PET-OMat-S (machine-learned potential) predicts that Ge8SiC (Imm2) has an energy of formation of 0.25 eV/atom.

DFT-r2SCAN gives PtNi3Pd2Si2 (Pm) a density of states within about 0.2 eV of the Fermi level of 0.468 states/eV per atom.

r2SCAN+D4 gives InAlAsSb (P3m1) a volume of 28.6 Å³/atom.

DFT-PBEsol predicts that Li4NbO4 (I4/m) has an energy of formation of -2.18 eV/atom.

DFT-PBEsol gives InGaAl2O6 (R3) (+1.5% biaxial strain in the (0001) plane) a lattice constant a of 5.083 Å, a lattice constant c of 13.43 Å, a density of 5.547 g/cm³, a mean distance to the nearest neighbour of 1.931 Å, a shortest distance from O to its first shell of neighbours of 1.884 Å and a longest distance from O to its first shell of neighbours of 2.141 Å.

DFT-PBE predicts that TiSi3O8 (P-4) has a density of 2.047 g/cm³, a mean distance to the nearest neighbour of 1.643 Å, a lattice constant a of 5.232 Å, a lattice constant c of 7.708 Å and a mean distance from the Ti site to its 4 nearest neighbours of 1.803 Å.

PET-OMat-S+D3(BJ) (machine-learned potential) gives PbGeP2 (P3m1) (-3.6% isotropic strain within the (0001) plane) an energy relative to the unstrained cell of 23.71 meV/atom and a mean in-plane stress, positive in tension of -4.063 GPa.

DFT-r2SCAN gives In3PAs2 (C2221) a volume of 27.5 Å³/atom.

DFT-PBEsol predicts that Cd5ZnSe5Te (Cm) has a density of 5.667 g/cm³, a mean distance to the nearest neighbour of 2.587 Å, a lattice constant a of 14.23 Å, a lattice constant b of 4.295 Å, a lattice constant c of 12.18 Å and a β of the conventional cell of 115.1 °.

DFT-PBEsol predicts that ZnB2CSi (Pmn21) (ε_[100] = -1.2%, uniaxial) has a volume of 12.3 Å³/atom.

MACE-MPA-0 (machine-learned potential) predicts that rock-salt zirconium monosulfide (Fm-3m) has a volume of 17.9 Å³/atom. Experimentally, ZrS (P4/nmm) has a volume of 19.88 Å³/atom (diffraction).

DFT-r2SCAN predicts that GaAl7As8 (P-4m2) (+3% biaxial strain in the (001) plane, other dimensions held) has an energy relative to the unstrained cell of 20.69 meV/atom and a mean in-plane stress, positive in tension of 4.537 GPa.

SCAN gives α-Sn (Fd-3m) a density of states within about 0.2 eV of the Fermi level of 0.098 states/eV per atom.

PET-OMat-S (machine-learned potential) predicts that WSO6 (P4/mmm) (remark: without LO-TO splitting) has a top optical phonon of 814 cm-1.

SevenNet-l3i5 (machine-learned potential) gives GeSi2N4 (P21/m) a volume of 11.3 Å³/atom.

DFT-r2SCAN predicts that BN (boron nitride) (F-43m) (ε_[111] = +3%, uniaxial) has an energy relative to the unstrained cell of 15.18 meV/atom and a uniaxial stress, positive in tension of 27.06 GPa.

GFN1-xTB (tight binding) gives rutile titania (P42/mnm) ((001) biaxial strain, ε∥ = -3%, ε⊥ = 0) a mean electron mass of 1.01 m_e. Measurements on unstrained TiO2 (anatase, I41/amd) find an electron mass of 1 m_e (single crystal).

PBEsol+D3(BJ) predicts that zinc-blende silver(I) bromide (+1% isotropic strain within the (001) plane) has a mean electron mass of 0.16 m_e. Measurements on unstrained AgBr (Fm-3m) find an electron mass of 0.215 m_e.

DFT-PBEsol predicts that ordered Ga1.5Al0.5O3 (Cm) (ε_[010] = -2%, uniaxial) has a volume of 10.1 Å³/atom.

DFT-PBEsol predicts that KBe2BO3F2 (R32) (at 5 GPa) has a change in volume of -16.29 %.

revTPSS gives NiPt2VSi2 (Pmc21) (remark: doubtful: it includes the strain energy of another functional's geometry) an energy of formation of -0.58 eV/atom.

PBE+D3(BJ) predicts that Ag5F3I2 (Immm) (P = 4.5 GPa) has a computed band gap of 0.00 eV.

DFT (LDA) gives Cr2Nb2CN (P4mm) (-2.25% isotropic strain within the (001) plane) a density of states within about 0.2 eV of the Fermi level of 0.346 states/eV per atom, an energy relative to the unstrained cell of 26.66 meV/atom and a mean in-plane stress, positive in tension of -18.36 GPa.

DFT-PBEsol predicts that NiTaSi2 (P4/mmm) has a density of states within about 0.2 eV of the Fermi level of 0.617 states/eV per atom and a mean Fermi velocity of 4.019 10⁵ m/s.